{"formula": "ZnHg4Se2Te3", "sg": "I-4m2, No. 119", "xc": "r2SCAN+rVV10", "E_f [eV per atom]": -0.2}
{"formula": "Cd4HgTe5", "sg": "Imm2, No. 44", "xc": "vdW-DF3-opt2", "remark": "doubtful: it includes the strain energy of another functional's geometry", "E_f [eV per atom]": -0.3}
{"formula": "grossite CaAl4O7", "xc": "r²SCAN", "mean interatomic distance between aluminum and its 4 nearest neighbouring atoms [Å]": 1.764}
{"formula": "HfZr4Cu", "sg": "P4/mmm", "xc": "HSE", "calculated VBM–CBM gap [eV]": 0.0}
{"formula": "Hf2RuAu", "sg": "Fm-3m, No. 225", "case": "fixed Hf2RuCu cell", "xc": "TM", "mean density of states in a window of roughly ±0.2 eV centred on E_F [states/eV per atom]": 0.715, "⟨v_F⟩ [10⁵ m/s]": 5.204}
{"formula": "B2 NiAl", "sg": "Pm-3m", "xc": "revTPSS", "cell volume per atom [Å³ per atom]": 12, "expt.": "volume = 11.96 Å³/atom (diffraction)"}
{"formula": "Ta3Sn", "sg": "Cmcm, No. 63", "xc": "r²SCAN", "calculated VBM–CBM gap [eV]": 0.0, "expt.": "Ta3Sn (A15, Pm-3n): band gap = 0 eV (a metal, no gap)"}
{"formula": "Ga3BP3Sb", "sg": "Amm2, No. 38", "xc": "r²SCAN", "minimum optical phonon frequency ω_min at the Γ point (imaginary modes negative) [cm^-1]": 81.18, "mean phonon thermal conductivity κ_ph at a temperature of 300 K [W m-1 K-1]": 43.74, "mean κ_lat of the monoisotopic crystal at T = 300 K [W m-1 K-1]": 45.69}
{"formula": "spinel ZnGa2O4", "xc": "LC-ωPBE", "calculated lowest direct bandgap [eV]": 10.12}
{"formula": "Ag3PO4", "sg": "R3c, No. 161", "xc": "DFT-LDA", "cell volume per atom [Å³ per atom]": 13, "expt.": "Ag3PO4 (P-43n): volume = 13.68 Å³/atom (diffraction)"}
{"formula": "Cu3Au-type Pt3In", "case": "under uniaxial strain of +2.25% in the [111] direction", "xc": "HSE", "mean density of states in a window of roughly ±0.2 eV centred on E_F [states/eV per atom]": 0.589, "⟨v_F⟩ [10⁵ m/s]": 4.967, "E_strained − E_unstrained [meV atom⁻¹]": 5.346, "uniaxial tensile stress (negative in compression) [GPa]": 4.962}
{"formula": "Li2PbGeCl6", "sg": "R3", "xc": "r²SCAN", "electron effective mass [m0]": 1.25}